DFT results

According to r²SCAN, CdBaGeS4 [I-4] has a density-of-states mass of the electrons of 0.54 mₑ, an electron mass in the lightest direction of 0.45 mₑ, an electron mass in the heaviest direction of 0.62 mₑ, an electrons' distance to the next band at their edge of 1.85 eV, a density-of-states mass of the holes of 1.01 mₑ and a hole mass in the lightest direction of 0.97 mₑ.
According to Boltzmann equation in PBEsol, α-praseodymium metaborate (temperature: 300) has a mean lattice thermal conductivity at 300 K by the Boltzmann equation in PBEsol of 5.16 W/(m K), a lattice thermal conductivity in its worst direction at 300 K by the Boltzmann equation in PBEsol of 3.04 W/(m K), a ratio of the best direction's lattice thermal conductivity to the worst's at 300 K by the Boltzmann equation in PBEsol of 2.95, a mean width of the phonons, as a share of their frequency, at 300 K by the Boltzmann equation in PBEsol of 1.8 % and a share of the lattice thermal conductivity that is tunnelling between modes at 300 K by the Boltzmann equation in PBEsol of 8 %.
According to PBEsol, Mo4WTe4Se6 [Cm] has a static dielectric constant of 15.3.
At the GW (G₀W₀@r2SCAN) level, the strontium tin selenide Sr3SnSe4 [R3m] (start: r²SCAN) shows a theoretical band gap of 1.68 eV.
At the r²SCAN level, the strontium calcium selenide SrCa5Se [R3m] shows a magnetisation of 0.00 T.
According to r2SCAN, of the electrons alone, Hg3Te2Br2 [I213] has a birefringence of 0.000 and a refractive index of 2.609.
According to PBEsol, the cesium copper selenide Cs2Cu3Se3 [Cm] has a volume of 25.5 Å³/atom.
According to PBEsol, the yttrium ruthenium boride YRu3B2 [P6/mmm] has a volume of 12.8 Å³/atom. As measured, it has a volume of 13.13 Å³/atom (diffraction).
At the r2SCAN, for the best-conducting or the mean polarisation level, the thallium copper sulfide TlCu6S4 [I4/mmm] shows an energy of the lowest plasmon for the best-conducting or the mean polarisation of 19.29 eV.
According to r2SCAN, of the electrons alone, at long wavelengths, the lead zinc fluoride PbZnF6 [R-3] has a refractive index of 1.641 and a birefringence of 0.031.
At the HSE06 level, Ba(N3)2 (barium diazide) [C2/m] shows an electronic permittivity of 2.63, a lowest optical vibration at Γ of 111 cm⁻¹ and a highest vibration at Γ, with the longitudinal shift of 2315 cm⁻¹.
At the PBEsol with the coupling to phonons level, the thorium rhodium germanide ThRh2Ge2 [I4/mmm] shows a Sommerfeld coefficient γ of 10.82 mJ/(mol K²).